Task: estimate the r²SCAN result for the (110) surface of B2 RuAl in Pm-3m.
Answer: work function Φ 4.77 eV

Task: estimate the r²SCAN result for a (2 2 1)-oriented surface of cubic LiCu3 in Pm-3m.
Answer: work function Φ 3.85 eV

Q: What does r²SCAN give for the (112) surface of HoScHg in Pnma?
A: The work function Φ is 3.57 eV.

Task: estimate the r²SCAN result for a (11-20)-oriented surface of rhombohedral Nb3Mo4 in R-3m.
Answer: work function Φ 4.48 eV

Q: What does r²SCAN give for the (130) surface of CuNi6O12 in Imm2?
A: The work function Φ is 6.04 eV.

Q: What does r2SCAN+rVV10 give for the (105) surface of Sc3SbTe2 in Immm?
A: The work function Φ is 3.32 eV.

Q: What does r²SCAN give for a (0 1 3)-oriented surface of orthorhombic Mg2Ga in Pnma?
A: The work function Φ is 3.90 eV.

Q: What does r²SCAN give for a (0 0 1)-oriented surface of orthorhombic PrIr2Si2 in Pnma?
A: The work function Φ is 3.71 eV.

Q: What does r2SCAN+rVV10 give for a (10-11)-oriented surface of hexagonal TaSi2?
A: The work function Φ is 4.71 eV.
When TaSi2 (P6422) is measured, the work function is 4.75 eV.

Task: estimate the r²SCAN result for a (0 0 1)-oriented surface of tetragonal Sr5Pd4S in P-4m2.
Answer: work function Φ 2.53 eV

Q: What does r²SCAN give for the (110) surface of CoO2 in Pnnm?
A: The work function Φ is 7.15 eV.

Q: What does r²SCAN give for a (0 0 1)-oriented surface of tetragonal YZr2N3 in P4/nmm?
A: The work function Φ is 1.80 eV.

Q: What does r²SCAN give for a (2 1 0)-oriented surface of cubic Y3GaN in Pm-3m?
A: The work function Φ is 3.23 eV.

Task: estimate the r²SCAN result for the (100) surface of PaRu3B in Pm-3m.
Answer: work function Φ 3.53 eV

Q: What does r²SCAN give for a (0001)-oriented surface of trigonal Sc2NbC2Se in P-3m1?
A: The work function Φ is 5.43 eV.

Task: estimate the r²SCAN result for a (2 0 1)-oriented surface of monoclinic ZnMn4FeN6 in C2/m.
Answer: work function Φ 4.08 eV